Within r2SCAN, ZrCu2Zn (Fm-3m, #225) is found to have a shear modulus of 50 GPa and a Young's modulus of 134 GPa.
Within r2SCAN, Nb2O5 (P4/n, #85) is found to have a shear modulus of 39 GPa and a Young's modulus of 86 GPa. Experimentally, Nb2O5 (P2/m) has a shear modulus of 58.5 GPa (polycrystal, 295 K, sonic resonance). Experimentally, Nb2O5 (phase not stated) has a Young's modulus of 150 GPa (ceramic, 293 K, hot pressed, approximate).
Co2Ir3 (C2/m, #12) was studied in r2SCAN, where its shear modulus equals 145 GPa and its Young's modulus equals 370 GPa.
RhHfTe (P4/nmm, #129) was studied in r2SCAN, where its shear modulus equals 24 GPa and its Young's modulus equals 64 GPa.